| crystal | symmetry | system | theory | remark | result | expt. |
|---|---|---|---|---|---|---|
| trigonal NbBS | P-3m1, #164 | - | r²SCAN | - | mean atomic volume 15 A^3/atom | - |
| BaS2O7 | Cc | - | HSE06 | - | computed min. direct gap 7.34 eV; crystallographic density Dx 3.61 g/cm3; ΔE vs. competing phases 37 meV per atom | - |
| SrPd3H | Pm-3m | - | r²SCAN | - | crystallographic density Dx 8.95 g/cm3; cohesive energy 3.69 eV atom⁻¹; N(EF) 0.224 per eV per atom | - |
| tetragonal Na2S | P42/mmc, #131 | - | r²SCAN | - | crystallographic density Dx 1.86 g/cm3; ΔE vs. competing phases 382 meV per atom; cohesive energy 2.59 eV atom⁻¹ | Na2S (Fm-3m): density = 1.86 g/cm³ (printed as specific gravity), cohesive energy = 204.7 kcal/mol, or 2.959 eV per atom (experimental atomization energy per formula unit) |
| orthorhombic K3VO4 | Pmn21, #31 | - | HSE06 | - | computed min. direct gap 5.55 eV | - |
| Ca2Pt2AlH2 | C2/c | no spin | r²SCAN | - | computed bandgap 0.0 eV | - |
| tetragonal HgIn2Se4 | I-4, #82 | - | r2SCAN+rVV10 | - | compression modulus 34 GPa | - |
| orthorhombic BaSrHf2O6 | Imm2, #44 | - | HSE06 | - | E_form -3.4 eV atom⁻¹ | - |
| RbInS2 | I4/mcm | - | r2SCAN+rVV10 | - | magnetization M 0.0 Bohr magnetons per atom | - |
| trigonal Pb(OH)I | P3m1, #156 | - | HSE06 | - | computed bandgap 3.5 eV | - |
| tetragonal LaFeTh2N5 | I4/mcm, #140 | - | r²SCAN | the magnetic order is undecided | maximum atomic magnetic moment μ_max 2.56 μ_B; saturation magnetisation μ_0M_s 0.00 T; absolute spin polarisation at the Fermi level 0.0 % | - |
| orthorhombic Li5TlO4 | Pmmn, #59 | - | r²SCAN | - | magnetization M 0.0 Bohr magnetons per atom | - |
| tetragonal Ta2ReRuSb2 | I-42d, #122 | - | PBE | - | crystallographic density Dx 12.21 g/cm3; ΔE vs. competing phases 236 meV per atom; cohesive energy 6.12 eV atom⁻¹; N(EF) 0.66 per eV per atom | - |
| RhVO4 | I41md | - | r2SCAN+rVV10 | - | crystallographic density Dx 6.00 g/cm3; ΔE vs. competing phases 18 meV per atom; cohesive energy 5.58 eV atom⁻¹ | - |
| monoclinic Li2Ga7 | C2/m, #12 | - | r²SCAN | - | shear modulus G 45 GPa; E 105 GPa | - |
| tetragonal Mn2RuPt | I4/mmm, #139 | - | r²SCAN | - | E_form -0.4 eV atom⁻¹ | - |
| tetragonal CuInSiTe4 | I-4, #82 | - | HSE06 | - | computed bandgap 1.8 eV | - |
| monoclinic Na7Ni3O10 | C2/m, #12 | - | r2SCAN+U | - | mean atomic volume 10 A^3/atom | - |
| triclinic NaNi2GeO6 | P1, #1 | - | r2SCAN+rVV10 | - | E_form -1.5 eV atom⁻¹ | - |
| monoclinic Li2ThTeO6 | P21, #4 | - | HSE06 | - | computed min. direct gap 5.20 eV | - |
| trigonal EuIBr | P3m1, #156 | - | r2SCAN+rVV10 | the magnetic order is undecided | magnetization M 2.3 Bohr magnetons per atom | - |
| orthorhombic BaSc2Se4 | Cmcm, #63 | - | r2SCAN+rVV10 | - | computed min. direct gap 1.22 eV | - |
| orthorhombic Mn2VO4 | Imma, #74 | - | r2SCAN+U | - | crystallographic density Dx 4.69 g/cm3; ΔE vs. competing phases 11 meV per atom | - |
| tetragonal Li2PdBr4 | I4/m, #87 | - | HSE06 | - | computed min. direct gap 2.99 eV | - |
| orthorhombic NbNiGe | Pnma, #62 | - | r²SCAN | - | mismatch between the occupied Ni d states and those of Cu 0.76 eV | - |
| hexagonal Ba2AuAlSi2 | P-6m2, #187 | - | r²SCAN | - | crystallographic density Dx 5.53 g/cm3; N(EF) 0.627 per eV per atom | - |
| cubic YAu5 | F-43m, #216 | - | r²SCAN | - | compression modulus 134 GPa | - |
| orthorhombic CsBaBiSnTe5 | Cmc21, #36 | - | r2SCAN+rVV10 | - | crystallographic density Dx 5.74 g/cm3; ΔE vs. competing phases 25 meV per atom; cohesive energy 3.25 eV atom⁻¹ | - |
| cubic NpNi4Zn | F-43m, #216 | - | r²SCAN | - | maximum atomic magnetic moment μ_max 2.96 μ_B; saturation magnetisation μ_0M_s 0.00 T; absolute spin polarisation at the Fermi level 0.0 %; energy of the lowest non-ferromagnetic order relative to the ferromagnetic state -97 meV per magnetic atom | - |
| Sr3SnTeS7 | P63 | - | r2SCANh | - | magnetization M 0.0 Bohr magnetons per atom | - |
| tetragonal MnO | P42/mnm, #136 | - | r²SCAN | - | mean atomic volume 14 A^3/atom | MnO (Fm-3m): volume = 10.99 Å³/atom (diffraction) |
| tetragonal KFeO2 | I-42d, #122 | - | r2SCAN linear response | - | linear-response magnon bandwidth W 172 meV; θCW (linear response) -1422 K; spin-wave velocity vsw from linear-response theory 52.2 km/s; molecular-field Néel point from a linear-response calculation 1512 K | - |